DFT results

formula  space group  case  method  remark  result  measured
alpha-zirconium monosilicide  Pnma  ε_biaxial = -0.75%, strain plane (010)  PBE  -  lattice constant a 6.965 Å; lattice constant b 3.822 Å; lattice constant c 5.282 Å  ZrSi (Pnma): a = 6.968, b = 3.778, c = 5.291 Å (diffraction, on the paper's own axes)
Al7P3As2Sb2  R3m  V(As)⁰ (site 2 of 2), 56 atoms/cell  r2SCAN  -  mean outward shift of the defect site's first shell of neighbours -0.317 Å; largest shift of a host atom 0.526 Å  -
Cd3SeS2  Imm2  Br(S), site fraction 1/10  LDA  doubtful: it includes the strain energy of another functional's geometry  substitution energy 0.71 eV  -
LiZn  -  (111) surface slab, ~11 Å thick, outermost Li replaced by Cu  LDA (VWN)  -  density of states within about 0.2 eV of the Fermi level 0.382 states/eV per atom  -
fcc aluminum  -  (1 1 0) surface, film thickness 5.6 Å  PBEsol  -  work function 4.15 eV  work function 4.28 eV (fcc, (110) face)
ZrTi3N4  Pm-3m  -  PBE  -  density of states within about 0.4 eV of the Fermi level 0.414 states/eV per atom  -
Rb2SnBr5Cl  I4mm  -  PBE+D3  doubtful: it includes the strain energy of another functional's geometry  energy of mixing from Rb2SnCl6 and Rb2SnBr6 in the Fm-3m structure 3.384 meV/atom  -
InGaSe2  R3m  2D slab, 1L  PET-OMat-S (machine-learned potential)  doubtful: it includes the strain energy of another functional's geometry  formation energy -0.53 eV/atom  -
Ga2BAl3As6  P31m  -  SevenNet-0 (machine-learned potential)  -  shear modulus (Hill average) 29.96 GPa; Young's modulus (Hill average) 78.30 GPa; highest zone-centre vibration of the computed cell 560.8 cm⁻¹; energy of mixing from GaAlAs2 and BAlAs2 in the P3m1 structure -2.567 meV/atom  -
2H-tin disulfide  P-3m1  2D slab, 1L  LDA  -  electron affinity 5.45 eV  SnS2 (P-3m1): electron affinity 4.16 eV (single crystal, 300 K, slight surface contamination, possible band bending, XPS and IPES)
CaZrSb2  R-3m  (11-20) surface, film thickness 6.3 Å  PBE  -  work function 3.98 eV  -
Sr3P4  Fdd2  -  PET-MAD-S 1.6+D3(BJ) (machine-learned potential)  -  volume 25.5 Å³/atom  volume 25.90 Å³/atom (diffraction)